r²SCAN+rVV10 gives Mn3FeGe2F12 [C2] a volume of 13.6 Å³ per atom.
r2SCAN gives Cd2MgO5Zn2 [P1] (-2% (001) biaxial strain) a volume of 13.3 Å³ per atom.
r2SCAN predicts that HfMoS8Sn2 [C2/m] (-0.8% (001) biaxial strain) has a volume of 22.7 Å³ per atom.
r2SCAN predicts that Pb2SrTe3 [P-3m1] has a volume of 36.0 Å³ per atom.
SevenNet-0 (machine-learned potential) gives Ga6OS2Se6 [Imm2] a volume of 24.5 Å³ per atom.
PBEsol predicts that InGeP [R3m] has a volume of 21.9 Å³ per atom.
HISS predicts that CuNi3 [Pmmn] (remark: doubtful) has a volume of 12.1 Å³ per atom.
r2SCAN gives Ba2CaOP2Sr [Cmme] a volume of 27.2 Å³ per atom.
LDA predicts that sulfur [R-3m] has a volume of 19.1 Å³ per atom. Experiment gives S (Fddd) a volume of 25.76 Å³/atom (298 K, diffraction).
r2SCAN gives AgCu [P4/mmm] a volume of 14.4 Å³ per atom.
PBEsol predicts that Lu3Ni2Pd [P4/mmm] (+2% (100) biaxial strain) has a volume of 18.3 Å³ per atom.
HSE06 predicts that MgHg2Te3 [Cc] has a volume of 34.8 Å³ per atom.